Simulation summary

Calculations on a neutral Sc-on-Zn antisite in SnZn2Sc2 (space group P4/mbm) (30-atom cell, from the pure elements) with mBEEF (remark: doubtful: it includes the strain energy of another functional's geometry) yield a formation energy of 1.79 eV.
With LDA, we obtain for plutonium trihydride (space group P-3m1) a density of states within about 0.4 eV of the Fermi level of 1.298 states/eV per atom and a largest spin moment on one atom of 3.854 μB.
With HSE06, we obtain for a (010)-oriented surface of Zn3MgO4 (space group P21/m) (6.0 Å film) a theoretical smallest direct gap of 2.037 eV. In experiments on Zn3MgO4 (alloy, P63mc), the band gap is 3.83 eV (film, optical absorption).
With BLYP, we obtain for O on the N site (site 3 of 8) in Al4InSc3N8 (space group Pm) (6.25% O) (remark: doubtful: the moment doesn't fit the electron count, so bands are partly filled on this k-mesh) a net spin moment of the cell of 0.595 μB and a largest spin moment on one atom of 0.140 μB.
Calculations on a neutral Ga vacancy defect (4-fold site) in Ga2Zn2Y (space group P4/nmm) (30-atom cell, from the pure elements) with GAM (remark: doubtful: it includes the strain energy of another functional's geometry) yield a formation energy of 1.24 eV.
With r2SCAN, we obtain for Sb on the Cd site in CdAg2SiSe4 (space group I-42m) (1 in 4) a substitution energy of 2.30 eV.
With PBEsol, we obtain for Sc on the Cu site in Cu2CaO3 (space group Pmmn) (6.25% Sc) a density of states within about 0.4 eV of the Fermi level of 0.311 states/eV per atom.
With PET-OMat-S (machine-learned potential), we obtain for MgAlB4 (space group P6/mmm) a volume of 9.0 Å³ per atom.
With HSE06, we obtain for a (001)-oriented surface of PdCs2H2 (space group Pnnm) (8.1 Å film) a theoretical band gap of 2.12 eV.
With LDA, we obtain for SnCd2Zn4O8 (space group I4/mmm) (remark: doubtful: it includes the strain energy of another functional's geometry) an energy of mixing from Cd6SnO8 and Zn6SnO8 in the Fm-3m structure of 78.02 meV/atom.
Calculations on the (11-20) surface of HfNbWC3 (space group P3m1) (9.5 Å film) with HSE06 yield a work function of 3.66 eV.
With PBEsol, we obtain for the (010) surface of Pd3Ag4 (space group Immm) (5.9 Å film) a work function of 4.80 eV.
Calculations on a neutral Y-on-Ir antisite in Ga9Ir2Y3 (space group C2/m) (28-atom cell) with r2SCAN yield a density of states within about 0.4 eV of the Fermi level of 0.314 states/eV per atom.
With HSEsol, we obtain for Zn on the Pd site (next to 4 Ag and 8 Pd) in AgPd3 (space group Cmmm) (1 in 27) a density of states within about 0.4 eV of the Fermi level of 0.639 states/eV per atom.
With MS0, we obtain for a neutral Sb vacancy defect in Ba5Sb3 (space group P63/mcm) (32-atom cell) a density of states within about 0.4 eV of the Fermi level of 0.476 states/eV per atom.
With rev-vdW-DF2, we obtain for Pt on the Ge site in GeBi2Te4 (space group R-3m) (1 in 4) (remark: doubtful) a net spin moment of the cell of 0.449 μB and a largest spin moment on one atom of 0.108 μB.